At the r2SCAN+rVV10 level, orthorhombic C2H6Cl5TaTe (space group Cmc2_1, #36) shows a formation energy from the elements of -0.75 eV per atom.

According to HSE, orthorhombic AgCa4N2Sn (space group Amm2, #38) has a calculated band gap Eg of 0.00 eV.

According to MACE-MPA-0 (machine-learned potential), orthorhombic GaIn3P3Sb (space group Amm2, #38) (remark: without LO-TO splitting) has a highest Γ-point phonon frequency of 316 1/cm.

At the r²SCAN level, orthorhombic Hg6SSe6Sn2Te (space group Imm2, #44) shows a volumetric mass density of 8.728 g/cm³, an avg. NN distance rNN of 2.838 Å, a lattice constant a of 8.166 Å, a length of lattice vector b of 8.271 Å, a unit cell dimension c of 11.69 Å and a mean distance d_avg of the 6 nearest atoms from the Hg site of 2.936 Å.

According to r2SCAN+D3(BJ), CdI2-type NiO2 (uniaxially strained by +3% along [0001]) has a hole effective mass (harmonic mean over directions) of 3.410 m₀, a strain energy of 0.890 meV per atom and a uniaxial tensile stress (negative in compression) of 0.920 GPa.

At the HSE level, tetragonal AsSbU (space group P4/nmm, #129) shows a calculated band gap Eg of 0.00 eV.

At the DFT-LDA level, a two-dimensional structure of CdCl2 shows a CBM depth below vacuum of 4.31 eV.

At the r2SCAN+D3(BJ) level, C22H12S4 (space group P-1) (remark: doubtful: the cell isn't fully relaxed) shows a hole effective mass (harmonic mean over directions) of 3.885 m₀.

According to BEEF-vdW, orthorhombic CdPb2SnTe4 (space group F222, #22) (remark: doubtful: it includes the strain energy of another functional's geometry) has an energy relative to the ordered I4/mmm structure of -6.374 meV per atom.

According to r²SCAN, hexagonal B2Co3Ta (space group P6/mmm, #191) has a formation energy from the elements of -0.34 eV per atom.

At the r2SCAN+D3(BJ) level, monoclinic CdCl3H3S (space group Pm, #6) shows a formation energy from the elements of -0.74 eV per atom.

According to MS-B86bl, orthorhombic NbPt6Zn (space group Amm2, #38) has a DOS near EF (about ±0.4 eV) of 0.460 states/eV per atom.

According to r2SCAN+D3(BJ)-ATM, laitakarite (Bi4Se3) (uniaxially strained by -1.2% along [11-20]) has a strain energy of 0.748 meV per atom and a uniaxial tensile stress (negative in compression) of -0.597 GPa.

According to PET-MAD-S 1.6 (machine-learned potential), rhombohedral F6NaTa (space group R-3m, #166) has a formation energy from the elements of -3.33 eV per atom.

According to GGA-PBEsol, orthorhombic GaGd4Hg2Pt (space group Pmmm, #47) has a magnetization M of 3.56 μB/atom.

At the r²SCAN level, monoclinic CdI3 (space group C2, #5) (+0.8% (100) biaxial strain) shows a maximum first-shell I–neighbour separation r_max of 2.938 Å and an out-of-plane strain normal to (100) of -0.101 %.

At the r²SCAN level, MoReS3Se (space group P3m1) (at 6 GPa) shows a calculated band gap Eg of 0.00 eV.

At the r²SCAN level, LiZrCoSi (space group F-43m) shows an elastic modulus C44 of 97.81 GPa, a ν (Hill average) of 0.249, a longitudinal sound velocity vl (polycrystalline) of 6.850 km s⁻¹, an isotropic aggregate VS of 3.959 km s⁻¹ and an elastic-constant Debye temperature TD of 554.3 K.

According to HSE, monoclinic Mo2Se6V (space group C2/m, #12) has a magnetization M of 0.12 μB/atom.

At the r²SCAN level, MgHf4Co5 (space group P4/mmm) shows a reflectance R at λ = 589 nm of 45.16 %.

At the HSE level, cubic Ag3Bi4La3 (space group I-43d, #220) shows a calculated direct gap Eg,dir of 0.906 eV.

At the r²SCAN level, trigonal BaIrO6Si (space group P312, #149) shows a lattice constant a of 4.993 Å, a unit cell dimension c of 5.799 Å, a volumetric mass density of 6.018 g/cm³, an avg. NN distance rNN of 1.907 Å, a minimum first-shell coordination distance d_min of Ba of 2.670 Å and a maximum first-shell Ba–neighbour separation r_max of 2.670 Å.

At the r²SCAN level, orthorhombic CrHf4Ti (space group Amm2, #38) shows an average volume per atom of 19.6 A^3/atom.

According to DFT-LDA, CdCu2ZnO4 (space group Cmmm) has a formation energy from the elements of -1.18 eV per atom.

According to r2SCAN+D3(BJ), 1T-PtS2 (space group P-3m1) (+2% biaxial strain in the (10-10) plane) has an average volume per atom of 19.1 A^3/atom. Experimentally, unstrained PtS2 (P-3m1) has a volume of 18.26 Å³/atom (diffraction).

At the GAM level, tetragonal Co2NiSn (space group P4/mmm, #123) shows an elastic modulus C12 of 157.2 GPa, an elastic modulus C13 of 97.60 GPa, an elastic modulus C33 of 173.9 GPa, an elastic modulus C44 of 117.6 GPa, a maximum local spin moment of 1.617 μB and a ν (Hill average) of 0.327.

At the HSE level, tetragonal CrN4Ti4 (space group I4/m, #87) (biaxially strained by +3.6% in the (001) plane, cell otherwise fixed) shows a DOS near EF (about ±0.2 eV) of 0.314 states/eV per atom, a spin polarization near the Fermi level of 13.64 %, a maximum local spin moment of 2.914 μB, a strain energy of 37.16 meV per atom and an average in-plane stress (σxx + σyy)/2 (tensile > 0) of 14.85 GPa.

At the PET-MAD-S 1.6 (machine-learned potential) level, trigonal Pb3SeTe2 (space group P-3m1, #164) shows an average volume per atom of 33.2 A^3/atom.

At the TASK level, BeCdHgTe3 (space group Cm) shows a hole effective mass (harmonic mean over directions) of 0.266 m₀.

According to HSE06+D3(BJ), C4H6I2N2Zn (space group Cmcm) (at 2 GPa) has a calculated direct gap Eg,dir of 4.848 eV.

According to r²SCAN, trigonal GaIn2N3Sc9 (space group P-3m1, #164) (constrained to the Ti9In2GaN3 lattice) has a DOS near EF (about ±0.4 eV) of 0.360 states/eV per atom.

According to HISS, tetragonal Ag4LiZn4 (space group I4/mmm, #139) has a calculated band gap Eg of 0.00 eV.